Simulation summary

crystal, symmetry, system, experiment, functional, remark, result
CrTiSiN, R3m, "(11-20) surface plane, 8.7 Å slab", -, GGA-PBEsol, -, vacuum work function 3.74 eV
Hf3TaN4, Pmm2, "neutral Ta vacancy, 32-atom cell", -, r2SCAN+D3(BJ), -, density of states N(E) averaged over approximately E_F ± 0.4 eV 0.264 states/eV per atom
Y6Au5Sn, Cmmm, -, -, optPBE-vdW, -, density of states N(E) averaged over approximately E_F ± 0.4 eV 0.748 states/eV per atom
LaIr2Ge, I4_1/amd, -, -, r²SCAN, -, density of states N(E) averaged over approximately E_F ± 0.4 eV 0.380 states/eV per atom
NaSe, P63/mmc, -, "formation enthalpy -193.9 kJ/mol, or -1.005 eV/atom (reaction calorimetry in liquid ammonia)", DFT-LDA, doubtful: it includes the strain energy of another functional's geometry, formation energy from the elements -0.79 eV/atom
B3Si, Imma, "neutral B interstitial (B_i), 32-atom simulation cell, B-rich chemical potentials", -, PET-OMAD-S (machine-learned potential), -, E_form 3.10 eV
lonsdaleite silicon, -, "Nb substitutional (Nb_Si), sublattice concentration 1/36", "undoped Si (4-layer polytype, P63/mmc): band gap 1.2 eV (optical transmission)", HSE, -, calculated width of the largest electronic gap close to E_F 0.411 eV; calculated E_gap (HOMO-LUMO) 0.000 eV; net spin magnetisation per cell 1 μ_B; maximum spin magnetic moment on a single atom 0.651 μ_B
Ca2AgPdZn, C2/c, -, -, PET-OMat-S (machine-learned potential), -, polycrystalline transverse sound velocity 1.982 km s⁻¹; Debye temperature from elastic wave velocities 232.3 K
NbW2Mo8, C2/m, "(110) surface plane, 8.3 Å slab", -, WC, -, density of states N(E) averaged over approximately E_F ± 0.2 eV 0.929 states/eV per atom
Sn5Ge8Si, Cm, "neutral Ge vacancy (site 6 of 8), 42-atom cell", -, AM05, -, density of states N(E) averaged over approximately E_F ± 0.4 eV 0.189 states/eV per atom
VSn2Se6, P-31m, -, -, MS0, doubtful: it includes the strain energy of another functional's geometry, formation energy from the elements -0.39 eV/atom
Zr3Ni2Si4, C2/m, "Zr-site Nb (Nb_Zr) (13-fold site), sublattice concentration 1/9", -, r²SCAN, -, density of states N(E) averaged over approximately E_F ± 0.4 eV 0.386 states/eV per atom
WPt6Cu, P4/mmm, "Cu-site Au (Au_Cu), sublattice concentration 1/4", -, GGA-PBEsol, -, substitution energy E_sub 0.60 eV
NaLi2AgI4, Aem2, -, -, r²SCAN, -, bulk modulus 17 GPa
La2Pd3ZnGe4, C222, "Ge-site Sn (Sn_Ge) (site 2 of 3), sublattice concentration 1/12", -, GGA-PBEsol, -, substitution energy E_sub 0.28 eV
alpha-As2Te3, C2/m, "V substituting for Te (site 3 of 3), 1 in 18", -, r2SCAN+D3(BJ), "doubtful: the moment doesn't fit the electron count, so bands are partly filled on this k-mesh", net spin magnetisation per cell 1.517 μ_B; maximum spin magnetic moment on a single atom 2.314 μ_B
SrSnSeS, Cm, -, -, AM05, doubtful: it includes the strain energy of another functional's geometry, ΔH_mix relative to SrSnS2 (Cm) and SrSnSe2 (Cm) 7.630 meV atom⁻¹
perovskite sodium uranate(V), -, -, "a = 5.907, b = 8.283, c = 5.779 Å (diffraction, on the paper's own axes)", GGA-PBEsol, -, a 5.892 angstrom; b 8.257 angstrom; lattice parameter c 5.755 angstrom
PtTeCl2, P-1, "freestanding sheet, 1 ML", -, r2SCAN+rVV10, -, electron affinity (EA) 5.41 eV
L21 TiFe2Ga, -, -, volume 12.54 Å³/atom (diffraction), GGA-PBEsol, -, atomic volume 11.9 Å³/atom
potassium hexafluoroiridate(IV) (K2IrF6), P-3m1, "neutral He at an interstitial site (He_i), 27-site supercell", -, GW (G0W0 from r2SCAN), -, calculated E_gap (HOMO-LUMO) 3.256 eV
Sr3Pt7Au2, C2/m, "Au-site Ag (Ag_Au), sublattice concentration 1/6", -, r²SCAN, -, "a 9.547 angstrom; b 5.512 angstrom; lattice parameter c 9.554 angstrom; doped-site bond distance d_avg, averaged over the 6 nearest neighbours 2.800 angstrom; atomic volume change ΔΩ/Ω_0 0.008 %"
alpha-cristobalite germanium dioxide, P4_12_12, -, "GeO2 (rutile, P42/mnm): band gap 4.68 eV (10 K, optical absorption)", PBE0-1/3, -, calculated band gap E_g 7.21 eV
Pt2CoAl3, P4/mmm, -, -, AM05, -, density of states N(E) averaged over approximately E_F ± 0.4 eV 0.456 states/eV per atom
ordered In0.125Ga0.5Al0.375As, Pm, -, -, HSE, -, calculated width of the largest electronic gap close to E_F 1.472 eV; calculated E_gap (HOMO-LUMO) 1.472 eV
CsAgCl2, P4/nmm, -, "CsAgCl2 (Cmcm): optical gap 4.17 eV (powder, UV-vis spectrum)", DFT-LDA, -, calculated width of the largest electronic gap close to E_F 1.943 eV; calculated E_gap (HOMO-LUMO) 1.943 eV
Hf5MnSb2, C2/c, "neutral Hf vacancy (V_Hf) (15-fold site), 32-site supercell", -, r²SCAN, -, density of states N(E) averaged over approximately E_F ± 0.4 eV 0.759 states/eV per atom; spin polarisation in the vicinity of the Fermi level 13.65 %; maximum spin magnetic moment on a single atom 2.835 μ_B
GdCo2B2, I4/mmm, -, -, PET-OMat-S (machine-learned potential), -, atomic volume 12.1 Å³/atom
MgSc4ZnO8, R3m, "Li substituting for Zn, 1 in 4", -, r²SCAN, -, substitution energy E_sub 1.55 eV
CsRbMgFeH6, P3m1, -, -, PET-OMat-S (machine-learned potential), -, polycrystalline transverse sound velocity 1.869 km s⁻¹; Debye temperature from elastic wave velocities 244.3 K
ZrGa2Al, I-4m2, "(100) surface, 5.8 Å film", -, GGA-PBEsol, -, density of states N(E) averaged over approximately E_F ± 0.2 eV 0.753 states/eV per atom
ordered Pd3PtZn0.5Cd1.5, I4mm, -, -, r²SCAN, -, atomic volume 15.8 Å³/atom